First-principles data

monoclinic bismuth diselenide (BiSe2) (space group C2/m, monoclinic) / HSE06+D3 / calculated band gap Eg: 1.33 eV
half-Heusler PbPdZr / HSE / calculated band gap Eg: 0.52 eV
tetragonal In2ZnGeAs4 (space group I-42m, tetragonal) / HSE / calculated band gap Eg: 0.65 eV
monoclinic BiSb5S2Te7 (space group Cm, monoclinic) / HSE06+D3(BJ) / calculated band gap Eg: 0.49 eV
monoclinic Ni2Co (space group C2/m, monoclinic), -3% uniaxial strain along [010], other dimensions held / vdW-DF2 / calculated band gap Eg: 0.00 eV
trigonal Y2CF2 (space group P-3m1, trigonal) / HSE / calculated band gap Eg: 1.95 eV
HfGeO4 (space group I-4m2) / HSE / calculated band gap Eg: 4.80 eV
HfGe3O8 (space group P2) / HSE / calculated band gap Eg: 4.70 eV
tetragonal TiRb2ClBr5 (space group I4mm, tetragonal) / r2SCAN0 / calculated band gap Eg: 3.71 eV
monoclinic ordered GeS0.5Se1.5 (space group Cm, monoclinic) / GW (G₀W₀@HSE06) / calculated band gap Eg: 3.00 eV
monoclinic MnCu2SiS3Se (space group Cm, monoclinic) / HSE / calculated band gap Eg: 2.48 eV
tetragonal ZnPd2Ni4Re (space group P-4m2, tetragonal) / MGGAC / calculated band gap Eg: 0.00 eV
Ag2CdGeS4 (space group Pmn21) / PBEsol+D3(BJ) / calculated band gap Eg: 0.54 eV; vs lab value: Ag2CdGeS4 (Pna21): band gap 2.32 eV (UV/vis/NIR diffuse reflectance)
RbK2Ag3C6 (space group C2/m) / DFT-LDA / calculated band gap Eg: 2.45 eV
cubic Mg2SiSe4 (space group Fd-3m, cubic) / HSE / calculated band gap Eg: 0.94 eV
triclinic AlS2 (space group P-1, triclinic), on the lattice of GaS2 / DSH / calculated band gap Eg: 3.23 eV
rhombohedral CrCsTe2 (space group R3m, rhombohedral), +1% biaxial strain in the (0001) plane / DD-r2SCANH / calculated band gap Eg: 0.97 eV
rhombohedral Sn2NiCu2Ag3 (space group R3m, rhombohedral), at 16 GPa / r²SCAN / calculated band gap Eg: 0.00 eV
hexagonal PdNiPt8La2 (space group P63/mmc, hexagonal) / r2SCAN+rVV10 / calculated band gap Eg: 0.00 eV
rhombohedral Sn2HgCa4 (space group R-3m, rhombohedral) / HSE12s / calculated band gap Eg: 0.00 eV
V2Se5 (space group Pmmn) / HSE06+D3(BJ) / calculated band gap Eg: 0.87 eV
tetragonal bismuth(III) oxyiodide (space group P4/nmm, tetragonal) / rVV10 (remark: doubtful) / calculated band gap Eg: 1.37 eV; vs lab value: band gap 1.7 eV (matlockite, indirect, approximate value)
T-gadolinium orthotantalate / HSE / calculated band gap Eg: 6.14 eV
cubic Ni3ZnS4 (space group P-43m, cubic) / WC / calculated band gap Eg: 0.00 eV